DFT results

MoSSe, 2D sheet, +0.5% biaxial strain in its plane by CHGNet 0.3.0 (machine-learned potential) (remark: without LO-TO splitting) -> highest Γ-point phonon frequency 372 1/cm
sodium tetrathioarsenate (Na3AsS4) in P-421c, at 3 GPa by HSE06@PBE -> calculated minimum direct energy gap 2.265 eV
VSe2 in P-3m1 by PBE+D3(BJ) (remark: not the ground state) -> K0 40 GPa; vs experiment: bulk modulus = 46.5 GPa (1T trigonal, 300 K, high-pressure powder x-ray diffraction)
berndtite (stannic sulfide) in P-3m1, +3% shear strain between [11-20] and [1-100] by PBE+D3(BJ) (remark: without LO-TO splitting) -> highest Γ-point phonon frequency 335 1/cm; vs experiment: unstrained SnS2 (P-3m1): highest zone-centre phonon = 339 cm⁻¹ (single crystal, room-temperature far-infrared reflectivity)
vanadium diphosphide (VP2) in P6/mmm by GGA-PBE -> density of states N(E) averaged over approximately EF ± 0.2 eV 0.919 states/eV per atom, direction-averaged ωp 8.619 eV, free-carrier plasma energy in the ab plane 8.127 eV, Drude plasma frequency for light polarized along c 9.527 eV, orientationally averaged ρλ figure of merit 4.903 10⁻¹⁶ Ω m², ρλ perpendicular to the c-axis 5.406 10⁻¹⁶ Ω m²
WRu3 in R-3m by PET-OMAD-S (machine-learned potential) -> C11 459.6 GPa, C12 293.9 GPa, C13 181.2 GPa, C33 542.5 GPa, C44 16.19 GPa
RuCo2Ni in P4/mmm by PET-OMat-S (machine-learned potential) (remark: not the ground state) -> enthalpy of formation 0.13 eV/atom
KNaTe in Pnma, on the lattice of KNaSe by GGA-PBEsol -> softest optical mode frequency at q = 0 (negative if unstable) 47.34 1/cm, ⟨ε∞⟩ 4.643, long-wavelength refractive index n∞ averaged over polarisation directions 2.155
Mg3Zn4O7 in Imm2 by GGA-PBEsol -> enthalpy of formation -1.98 eV/atom
SrCaAl2O6 in P4/mmm by PBEsol+U -> density of states N(E) averaged over approximately EF ± 0.2 eV 0.639 states/eV per atom
Ni2PAs in P-6m2, +3% biaxial strain in the (0001) plane by PET-OMAD-S (machine-learned potential) -> volume 13.5 Å3/atom
aluminum triiodide (AlI3), 2D sheet, +3% biaxial strain in its plane by r2SCAN+D3(BJ) -> electron affinity 3.71 eV
SnSi4 in Cm by SevenNet-0 (machine-learned potential) -> volume 22.7 Å3/atom
MgTiSe3 in Cm by r²SCAN -> enthalpy of formation -1.24 eV/atom
GeSiO4 in C2 by PBE0@PBE -> calculated minimum direct energy gap 7.093 eV
In2PAs in Pm by GFN1-xTB (tight binding) -> softest optical mode frequency at q = 0 (negative if unstable) 11.00 1/cm
lead(II) hydride (PbH2) in P42/mnm, at 16 GPa by GGA-PBE -> density of states N(E) averaged over approximately EF ± 0.2 eV 0.127 states/eV per atom
Ta3Nb4N7 in I4/mmm, -3% biaxial strain in the (001) plane, other dimensions held by optB88-vdW -> density of states N(E) averaged over approximately EF ± 0.4 eV 0.430 states/eV per atom
BaCoCrF7 in C2/c by PBE+U -> enthalpy of formation -3.19 eV/atom
calcium metaniobate (CaNb2O6) in P42/mnm, -1.2% biaxial strain in the (001) plane by PET-OMAD-S (machine-learned potential) -> volume 12.3 Å3/atom; vs experiment: unstrained CaNb2O6 (Pbcn): volume = 12.41 Å³/atom (diffraction)
InAlPSb in Pmm2 by GGA-PBEsol -> volume 27.0 Å3/atom
Mo2Zr2C3N in R-3m by PET-MAD-S 1.6 (machine-learned potential) (remark: without LO-TO splitting) -> highest Γ-point phonon frequency 638 1/cm
ZrV3N4 in Pm-3m by GGA-PBEsol -> enthalpy of formation -1.22 eV/atom
Mg2CdZn5O8 in Cm, +1% biaxial strain in the (001) plane by GGA-PBEsol -> calculated Eg 0.82 eV